First-principles data

crystal; symmetry; method; r2SCAN band gap at room temperature [eV]; measured
wurtz-stannite AgCd₂GaS₄; -; r²SCAN; 1.40; band gap 2.15 eV (300 K)
BaSi₆ON₈; Imm2, #44; r²SCAN; 4.19; -
tetragonal zircon bismuth vanadium tetraoxide; I4₁/amd, #141; r²SCAN; 2.41; -